DFT results

When rock-salt NZr in Fm-3m is calculated with PBE, the elastic modulus C44 is 116.4 GPa, the ν (Hill average) is 0.252, the polycrystalline longitudinal elastic wave velocity v_l is 7.891 km/s, the polycrystalline shear wave velocity is 4.542 km/s and the elastic Debye temperature θ_D is 653.4 K. When it is measured, the C44 is 138 GPa (295 K, neutron scattering), the Poisson's ratio is 0.25 and the Debye temperature is 515 K (B1, calorimetric, computed per mole of metal atoms only, low-temperature specific heat).